Simulation summary

| Crystal | Symmetry | Case | expt. | Theory | Remark | Highest zone-center phonon [cm-1] |
|---|---|---|---|---|---|---|
| tetragonal zirconium dioxide | - | under uniaxial strain of -3% in the [001] direction | unstrained ZrO2 (tetragonal, P42/nmc): highest zone-centre phonon = 648 cm⁻¹ (powder, Raman spectroscopy) | rigid-ion Morse (force field) | doubtful: this method may have relaxed the cell to another structure than the given one; without LO-TO splitting | 801 |
| SbTaO4 | Cmmm, #65 | - | - | MACE-MPA-0 (machine-learned potential) | without LO-TO splitting | 673 |
| SnMoS4 | P-6m2, #187 | ε_biax = +0.75% in the (0001) plane | - | PBE+D3(BJ) | without LO-TO splitting | 418 |
| Ge3Si5 | Amm2, #38 | - | - | GGA-PBEsol | without LO-TO splitting | 484 |
| RbZn2BO3H2 | R32, #155 | - | - | AM05 | without LO-TO splitting | 1700 |
| hexagonal titanium diboride | - | - | - | GGA-PBE | without LO-TO splitting | 884 |
| Al2O2Se | I4/mmm, #139 | - | - | MACE-MPA-0 (machine-learned potential) | without LO-TO splitting | 655 |
| NaLiSiH6 | F-43m, #216 | under uniaxial strain of +1% in the [111] direction | - | GGA-PBE | without LO-TO splitting | 1892 |
| SbI3 (antimony triiodide) | - | 2D slab, biaxial in-plane strain ε = +0.8% | - | GGA-PBEsol | without LO-TO splitting | 179 |
| NiPS3 (nickel thiophosphate) | - | 2D slab, biaxial in-plane strain ε = +4.5% | - | DFT-LDA | doubtful; without LO-TO splitting | 497 |
| La2TiBiO6 | R3, #146 | - | - | MACE-MPA-0+D3(BJ) (machine-learned potential) | without LO-TO splitting | 633 |
| LiCaHSnO4 | P21, #4 | - | - | MACE-MPA-0+D3(BJ) (machine-learned potential) | without LO-TO splitting | 2201 |
| A15 V3As | Pm-3n | - | - | r²SCAN | without LO-TO splitting | 324 |
| γ-P3N5 | Imm2 | - | - | GGA-PBEsol | without LO-TO splitting | 1164 |
| ScCu2AlO4 | P-3m1, #164 | - | - | GGA-PBEsol | without LO-TO splitting | 760 |
| CdZnO2 | P3m1, #156 | ε_biax = +1.5% in the (0001) plane | - | MACE-MPA-0 (machine-learned potential) | without LO-TO splitting | 498 |
| WMoS3Se | P3m1, #156 | ε_biax = -0.5% in the (0001) plane | - | PBE+D3(BJ) | without LO-TO splitting | 444 |
| SrCu2O3 | Cmmm | at 1.5 GPa | - | PET-OMat-S (machine-learned potential) | without LO-TO splitting | 583 |
| In2GaPAs2 | Imm2, #44 | biaxially strained by +1.5% in the (100) plane, cell otherwise fixed | - | GGA-PBE | without LO-TO splitting | 294 |
| Cu6Hg3As4S12 | R3, #146 | under uniaxial strain of +1.5% in the [0001] direction | - | GGA-PBEsol | without LO-TO splitting | 366 |
| Sn2Si3GeP8 | Pm, #6 | - | - | PET-MAD-S 1.6 (machine-learned potential) | without LO-TO splitting | 531 |
| LiCuPbN2 | P-4m2, #115 | - | - | PET-OMat-S (machine-learned potential) | without LO-TO splitting | 447 |
| SnO (stannous oxide) | - | 2D slab | - | GGA-PBE | without LO-TO splitting | 508 |
| NbW2 | I4/mmm, #139 | ε_biax = -1.6% in the (001) plane | - | PET-MAD-S 1.6 (machine-learned potential) | without LO-TO splitting | 232 |